DFT results

At the r2SCAN, harmonic level, Ca3Cd2As2Se2 (space group R-3m) shows a lowest zone-centre optical mode frequency calculated with r2SCAN (negative if imaginary) of 52 cm^-1, a r2SCAN frequency of the highest-lying Γ phonon before the LO-TO correction of 241 cm^-1, a r2SCAN minimum phonon frequency ω_min over cell-doubling modes (< 0 if imaginary) of 29 cm^-1, a r²SCAN minimum phonon frequency (negative if imaginary, otherwise set to 0) of 0 cm^-1, a highest r2SCAN phonon frequency of 245 cm^-1 and a r²SCAN mean phonon frequency of 136 cm^-1.
At the r2SCAN+rVV10, harmonic level, SrIn2Se2 (space group R-3m) shows a lowest zone-centre optical mode frequency calculated with r2SCAN (negative if imaginary) of 59 cm^-1, a r2SCAN frequency of the highest-lying Γ phonon before the LO-TO correction of 160 cm^-1, a r2SCAN minimum phonon frequency ω_min over cell-doubling modes (< 0 if imaginary) of 37 cm^-1, a r²SCAN minimum phonon frequency (negative if imaginary, otherwise set to 0) of 0 cm^-1, a highest r2SCAN phonon frequency of 186 cm^-1 and a r²SCAN mean phonon frequency of 95 cm^-1.
According to r2SCAN, harmonic, Sc16SnSi15O56 (space group R-3m, no. 166) has a lowest zone-centre optical mode frequency calculated with r2SCAN (negative if imaginary) of -82 cm^-1, a r2SCAN frequency of the highest-lying Γ phonon before the LO-TO correction of 947 cm^-1, a r2SCAN minimum phonon frequency ω_min over cell-doubling modes (< 0 if imaginary) of -88 cm^-1, a r²SCAN minimum phonon frequency (negative if imaginary, otherwise set to 0) of -88 cm^-1 and a highest r2SCAN phonon frequency of 959 cm^-1.
At the r2SCAN, harmonic level, HfO2 (space group R-3, no. 148) shows a lowest zone-centre optical mode frequency calculated with r2SCAN (negative if imaginary) of 94 cm^-1, a r2SCAN frequency of the highest-lying Γ phonon before the LO-TO correction of 752 cm^-1, a r2SCAN minimum phonon frequency ω_min over cell-doubling modes (< 0 if imaginary) of 50 cm^-1, a r²SCAN minimum phonon frequency (negative if imaginary, otherwise set to 0) of 0 cm^-1, a highest r2SCAN phonon frequency of 767 cm^-1 and a r²SCAN mean phonon frequency of 361 cm^-1. As measured, HfO2 (P21/c) has a highest zone-centre phonon of 773 cm⁻¹ (Raman scattering).
According to r2SCAN, harmonic, KTh2(AsO4)3 (space group C2/c, no. 15) (element: K) has a lowest zone-centre optical mode frequency calculated with r2SCAN (negative if imaginary) of -27 cm^-1, a r2SCAN frequency of the highest-lying Γ phonon before the LO-TO correction of 917 cm^-1, a r2SCAN minimum phonon frequency ω_min over cell-doubling modes (< 0 if imaginary) of -28 cm^-1, a r²SCAN minimum phonon frequency (negative if imaginary, otherwise set to 0) of -28 cm^-1 and a highest r2SCAN phonon frequency of 942 cm^-1.
According to r2SCAN+rVV10, harmonic, ScInSe2 (space group P63/mmc) has a lowest zone-centre optical mode frequency calculated with r2SCAN (negative if imaginary) of 38 cm^-1, a r2SCAN frequency of the highest-lying Γ phonon before the LO-TO correction of 299 cm^-1, a r2SCAN minimum phonon frequency ω_min over cell-doubling modes (< 0 if imaginary) of 17 cm^-1, a r²SCAN minimum phonon frequency (negative if imaginary, otherwise set to 0) of 0 cm^-1, a highest r2SCAN phonon frequency of 300 cm^-1 and a r²SCAN mean phonon frequency of 126 cm^-1.
At the r2SCAN, harmonic level, ZnSiN2 (space group I-42d, no. 122) shows a lowest zone-centre optical mode frequency calculated with r2SCAN (negative if imaginary) of 185 cm^-1, a r2SCAN frequency of the highest-lying Γ phonon before the LO-TO correction of 894 cm^-1, a r2SCAN minimum phonon frequency ω_min over cell-doubling modes (< 0 if imaginary) of 139 cm^-1, a r²SCAN minimum phonon frequency (negative if imaginary, otherwise set to 0) of 0 cm^-1, a highest r2SCAN phonon frequency of 1020 cm^-1 and a r²SCAN mean phonon frequency of 503 cm^-1.
According to r2SCAN, harmonic, CsYSc4Zr2N8 (space group R-3m, no. 166) has a lowest zone-centre optical mode frequency calculated with r2SCAN (negative if imaginary) of 45 cm^-1, a r2SCAN frequency of the highest-lying Γ phonon before the LO-TO correction of 632 cm^-1, a r²SCAN minimum phonon frequency (negative if imaginary, otherwise set to 0) of 0 cm^-1, a highest r2SCAN phonon frequency of 651 cm^-1, a r²SCAN mean phonon frequency of 340 cm^-1 and a r2SCAN first phonon gap ω_top/ω_bottom (no gap = 1) of 1.
At the r2SCAN, harmonic level, PtTi15O32 (space group P-4m2, no. 115) shows a lowest zone-centre optical mode frequency calculated with r2SCAN (negative if imaginary) of 70 cm^-1, a r2SCAN frequency of the highest-lying Γ phonon before the LO-TO correction of 826 cm^-1, a r2SCAN minimum phonon frequency ω_min over cell-doubling modes (< 0 if imaginary) of 50 cm^-1, a r²SCAN minimum phonon frequency (negative if imaginary, otherwise set to 0) of 0 cm^-1, a highest r2SCAN phonon frequency of 847 cm^-1 and a r²SCAN mean phonon frequency of 388 cm^-1.
According to r2SCAN, harmonic, Li21Pd16H21 (space group Pmmm, no. 47) has a lowest zone-centre optical mode frequency calculated with r2SCAN (negative if imaginary) of 33 cm^-1, a r2SCAN frequency of the highest-lying Γ phonon before the LO-TO correction of 1695 cm^-1, a r2SCAN minimum phonon frequency ω_min over cell-doubling modes (< 0 if imaginary) of 11 cm^-1, a r²SCAN minimum phonon frequency (negative if imaginary, otherwise set to 0) of 0 cm^-1, a highest r2SCAN phonon frequency of 1700 cm^-1 and a r²SCAN mean phonon frequency of 499 cm^-1.
At the r2SCAN, harmonic level, Li2SrB14 (space group P4/mbm, no. 127) shows a lowest zone-centre optical mode frequency calculated with r2SCAN (negative if imaginary) of 105 cm^-1, a r2SCAN frequency of the highest-lying Γ phonon before the LO-TO correction of 1232 cm^-1, a r2SCAN minimum phonon frequency ω_min over cell-doubling modes (< 0 if imaginary) of 82 cm^-1, a r²SCAN minimum phonon frequency (negative if imaginary, otherwise set to 0) of 0 cm^-1, a highest r2SCAN phonon frequency of 1233 cm^-1 and a r²SCAN mean phonon frequency of 600 cm^-1.
According to r2SCAN, harmonic, CsSc7Ir6Pt2Al3Te2 (space group Pmmm) has a lowest zone-centre optical mode frequency calculated with r2SCAN (negative if imaginary) of 36 cm^-1, a r2SCAN frequency of the highest-lying Γ phonon before the LO-TO correction of 389 cm^-1, a r2SCAN minimum phonon frequency ω_min over cell-doubling modes (< 0 if imaginary) of 11 cm^-1, a r²SCAN minimum phonon frequency (negative if imaginary, otherwise set to 0) of 0 cm^-1, a highest r2SCAN phonon frequency of 393 cm^-1 and a r²SCAN mean phonon frequency of 175 cm^-1.
According to r2SCAN, harmonic, ordered CdTe0.5Se0.5 (space group I-42d, no. 122) has a lowest zone-centre optical mode frequency calculated with r2SCAN (negative if imaginary) of 39 cm^-1, a r2SCAN frequency of the highest-lying Γ phonon before the LO-TO correction of 178 cm^-1, a r2SCAN minimum phonon frequency ω_min over cell-doubling modes (< 0 if imaginary) of 31 cm^-1, a r²SCAN minimum phonon frequency (negative if imaginary, otherwise set to 0) of 0 cm^-1, a highest r2SCAN phonon frequency of 192 cm^-1 and a r²SCAN mean phonon frequency of 110 cm^-1.
At the r2SCAN, harmonic level, ZnIn6Al2SnN10 (space group P1, no. 1) shows a lowest zone-centre optical mode frequency calculated with r2SCAN (negative if imaginary) of 94 cm^-1, a r2SCAN frequency of the highest-lying Γ phonon before the LO-TO correction of 687 cm^-1, a r2SCAN minimum phonon frequency ω_min over cell-doubling modes (< 0 if imaginary) of 59 cm^-1, a r²SCAN minimum phonon frequency (negative if imaginary, otherwise set to 0) of 0 cm^-1, a highest r2SCAN phonon frequency of 724 cm^-1 and a r²SCAN mean phonon frequency of 375 cm^-1.
At the r2SCAN, harmonic level, B3C17 (space group R-3, no. 148) shows a lowest zone-centre optical mode frequency calculated with r2SCAN (negative if imaginary) of 399 cm^-1, a r2SCAN frequency of the highest-lying Γ phonon before the LO-TO correction of 1348 cm^-1, a r2SCAN minimum phonon frequency ω_min over cell-doubling modes (< 0 if imaginary) of 238 cm^-1, a r²SCAN minimum phonon frequency (negative if imaginary, otherwise set to 0) of 0 cm^-1, a highest r2SCAN phonon frequency of 1357 cm^-1 and a r²SCAN mean phonon frequency of 901 cm^-1.
According to r2SCAN, harmonic, InAl(BO3)2 (space group R-3, no. 148) has a lowest zone-centre optical mode frequency calculated with r2SCAN (negative if imaginary) of 200 cm^-1, a r2SCAN frequency of the highest-lying Γ phonon before the LO-TO correction of 1258 cm^-1, a r2SCAN minimum phonon frequency ω_min over cell-doubling modes (< 0 if imaginary) of 124 cm^-1, a r²SCAN minimum phonon frequency (negative if imaginary, otherwise set to 0) of 0 cm^-1, a highest r2SCAN phonon frequency of 1422 cm^-1 and a r²SCAN mean phonon frequency of 571 cm^-1.
At the r2SCAN, harmonic level, ThPt3 (space group Pm-3m, no. 221) shows a lowest zone-centre optical mode frequency calculated with r2SCAN (negative if imaginary) of 91 cm^-1, a r2SCAN frequency of the highest-lying Γ phonon before the LO-TO correction of 139 cm^-1, a r2SCAN minimum phonon frequency ω_min over cell-doubling modes (< 0 if imaginary) of 62 cm^-1, a r²SCAN minimum phonon frequency (negative if imaginary, otherwise set to 0) of 0 cm^-1, a highest r2SCAN phonon frequency of 150 cm^-1 and a r²SCAN mean phonon frequency of 99 cm^-1.
According to r2SCAN+rVV10, harmonic, CsAg2VSe3S (space group C2, no. 5) has a lowest zone-centre optical mode frequency calculated with r2SCAN (negative if imaginary) of 24 cm^-1, a r2SCAN frequency of the highest-lying Γ phonon before the LO-TO correction of 405 cm^-1, a r2SCAN minimum phonon frequency ω_min over cell-doubling modes (< 0 if imaginary) of 12 cm^-1, a r²SCAN minimum phonon frequency (negative if imaginary, otherwise set to 0) of 0 cm^-1, a highest r2SCAN phonon frequency of 412 cm^-1 and a r²SCAN mean phonon frequency of 149 cm^-1.
At the r2SCAN, harmonic level, Sc2NiGe6 (space group Cmmm, no. 65) shows a lowest zone-centre optical mode frequency calculated with r2SCAN (negative if imaginary) of 78 cm^-1, a r2SCAN frequency of the highest-lying Γ phonon before the LO-TO correction of 256 cm^-1, a r2SCAN minimum phonon frequency ω_min over cell-doubling modes (< 0 if imaginary) of 43 cm^-1, a r²SCAN minimum phonon frequency (negative if imaginary, otherwise set to 0) of 0 cm^-1, a highest r2SCAN phonon frequency of 267 cm^-1 and a r²SCAN mean phonon frequency of 167 cm^-1.
At the r2SCAN, harmonic level, Ag4Cd2Al3 (space group R3m, no. 160) shows a lowest zone-centre optical mode frequency calculated with r2SCAN (negative if imaginary) of 31 cm^-1, a r2SCAN frequency of the highest-lying Γ phonon before the LO-TO correction of 284 cm^-1, a r2SCAN minimum phonon frequency ω_min over cell-doubling modes (< 0 if imaginary) of 17 cm^-1, a r²SCAN minimum phonon frequency (negative if imaginary, otherwise set to 0) of 0 cm^-1, a highest r2SCAN phonon frequency of 284 cm^-1 and a r²SCAN mean phonon frequency of 135 cm^-1.
According to r2SCAN, harmonic, CuGa15As15I (space group Cm, no. 8) has a lowest zone-centre optical mode frequency calculated with r2SCAN (negative if imaginary) of 58 cm^-1, a r2SCAN frequency of the highest-lying Γ phonon before the LO-TO correction of 282 cm^-1, a r2SCAN minimum phonon frequency ω_min over cell-doubling modes (< 0 if imaginary) of 38 cm^-1, a r²SCAN minimum phonon frequency (negative if imaginary, otherwise set to 0) of 0 cm^-1, a highest r2SCAN phonon frequency of 293 cm^-1 and a r²SCAN mean phonon frequency of 174 cm^-1.
At the r2SCAN, harmonic level, Cu3MoAsSe3 (space group R3m) shows a lowest zone-centre optical mode frequency calculated with r2SCAN (negative if imaginary) of 80 cm^-1, a r2SCAN frequency of the highest-lying Γ phonon before the LO-TO correction of 324 cm^-1, a r2SCAN minimum phonon frequency ω_min over cell-doubling modes (< 0 if imaginary) of 40 cm^-1, a r²SCAN minimum phonon frequency (negative if imaginary, otherwise set to 0) of 0 cm^-1, a highest r2SCAN phonon frequency of 328 cm^-1 and a r²SCAN mean phonon frequency of 169 cm^-1.
At the r2SCAN+rVV10, harmonic level, MgSc2HfTe6 (space group P-31m, no. 162) shows a lowest zone-centre optical mode frequency calculated with r2SCAN (negative if imaginary) of 33 cm^-1, a r2SCAN frequency of the highest-lying Γ phonon before the LO-TO correction of 272 cm^-1, a r2SCAN minimum phonon frequency ω_min over cell-doubling modes (< 0 if imaginary) of 15 cm^-1, a r²SCAN minimum phonon frequency (negative if imaginary, otherwise set to 0) of 0 cm^-1, a highest r2SCAN phonon frequency of 277 cm^-1 and a r²SCAN mean phonon frequency of 130 cm^-1.
According to r2SCAN, harmonic, LaAl2N3 (space group Cmc21) has a lowest zone-centre optical mode frequency calculated with r2SCAN (negative if imaginary) of 102 cm^-1, a r2SCAN frequency of the highest-lying Γ phonon before the LO-TO correction of 761 cm^-1, a r2SCAN minimum phonon frequency ω_min over cell-doubling modes (< 0 if imaginary) of 2 cm^-1, a r²SCAN minimum phonon frequency (negative if imaginary, otherwise set to 0) of 0 cm^-1, a highest r2SCAN phonon frequency of 821 cm^-1 and a r²SCAN mean phonon frequency of 425 cm^-1.